{"formula": "MnGe", "sg": "P213", "case": "-2% biaxial strain in the (111) plane", "xc": "DFT (PBEsol)", "magnetization M [Bohr magnetons per atom]": 0.83, "observed": "unstrained MnGe (B20, P213): saturation moment per atom 0.95 μB (in a saturating field, 5 K, approximate; field-induced technical saturation above about 13 T, helimagnet, magnetization curves)"}
{"formula": "CrCo4Ga3", "sg": "P4/mmm, no. 123", "xc": "PET-OMat-S (machine-learned potential)", "arithmetic mean of the Voigt and Reuss shear moduli [GPa]": 75.48, "Hill-averaged Young's modulus [GPa]": 198.3, "elastic stiffness coefficient c11 [GPa]": 235.9, "elastic stiffness coefficient c12 [GPa]": 153.4, "elastic stiffness coefficient c13 [GPa]": 145.8, "elastic stiffness coefficient c33 [GPa]": 232.1}
{"formula": "WO3", "sg": "Pbcn, no. 60", "case": "(001) plane strained biaxially by -2%", "xc": "r2SCAN meta-GGA", "remark": "doubtful", "orientationally averaged effective hole mass (harmonic average) [m0]": 2.204}
{"formula": "CdHg5S2Te4", "sg": "P3m1", "xc": "PET-OMat-S (machine-learned potential)", "bulk elastic modulus [GPa]": 36}
{"formula": "RuNi2AgCu4", "sg": "R-3m, no. 166", "xc": "SevenNet-0 (machine-learned potential)", "elastic stiffness coefficient c11 [GPa]": 226.2, "elastic stiffness coefficient c12 [GPa]": 138.3, "elastic stiffness coefficient c13 [GPa]": 106.9, "elastic stiffness coefficient c33 [GPa]": 212.4, "elastic stiffness coefficient c44 [GPa]": 21.36}
{"formula": "LaNi2AsN", "sg": "Cmcm, no. 63", "xc": "r²SCAN-L", "electronic density of states near the Fermi level (within about 0.2 eV) [states/eV per atom]": 0.710}
{"formula": "W2Mo2S2Te5Se", "sg": "Cm", "case": "-1.5% biaxial strain in the (001) plane", "xc": "CHGNet 0.3.0+D3(BJ) (machine-learned potential)", "energy relative to the unstrained structure [meV/atom]": 3.704, "average in-plane stress (tensile positive) [GPa]": -1.855}
{"formula": "Ti2AlC MAX phase", "sg": "P63/mmc", "xc": "HSE06 hybrid DFT", "bulk elastic modulus [GPa]": 153, "observed": "bulk modulus 139.6 GPa (polycrystal, 298 K, resonant ultrasound spectroscopy)"}
{"formula": "montroydite (HgO)", "sg": "Pnma", "case": "-1.6% uniaxial strain along [010]", "xc": "rev-vdW-DF2", "effective mass of electrons [m0]": 1.20}
{"formula": "BaAg2SiO3Se", "sg": "Cmm2, no. 35", "case": "(100) plane strained biaxially by -2%", "xc": "revPBE0", "calculated energy band gap [eV]": 2.34}
{"formula": "C6H6N4O2", "sg": "P-1", "case": "-3% biaxial strain in the (001) plane", "xc": "HSE06+D3", "volume per atom [Å³/atom]": 9.0, "observed": "unstrained C6H6N4O2 (P-1): volume 9.31 Å³/atom (153 K, diffraction)"}
{"formula": "TiBi2ScO6", "sg": "R3, no. 146", "xc": "MACE-MPA-0 (machine-learned potential)", "remark": "doubtful: it relaxed to a cell whose proportions differ from the given one's by over 8%", "elastic stiffness coefficient c44 [GPa]": 26.69, "Poisson's ratio (Hill)": 0.307, "isotropic aggregate VP [km s⁻¹]": 4.231, "polycrystalline transverse sound velocity [km s⁻¹]": 2.232, "Debye temperature from elastic constants [K]": 311.1}
{"formula": "Co3Bi", "sg": "I4/mmm, no. 139", "xc": "PET-OMat-S (machine-learned potential)", "arithmetic mean of the Voigt and Reuss shear moduli [GPa]": 38.80, "Hill-averaged Young's modulus [GPa]": 106.1, "elastic stiffness coefficient c11 [GPa]": 190.2, "elastic stiffness coefficient c12 [GPa]": 109.7, "elastic stiffness coefficient c13 [GPa]": 110.0, "elastic stiffness coefficient c33 [GPa]": 164.6}
{"formula": "YNiIn", "sg": "P-62m, no. 189", "xc": "PET-OMat-S (machine-learned potential)", "heat of formation [eV per atom]": -0.52}
{"formula": "Cu2HgTiSe2Te2", "sg": "C2, no. 5", "xc": "HSE06 hybrid DFT", "calculated direct gap Eg,dir [eV]": 1.035}
{"formula": "ZrFeRu4", "sg": "F-43m, no. 216", "xc": "SevenNet-0 (machine-learned potential)", "volume per atom [Å³/atom]": 15.9}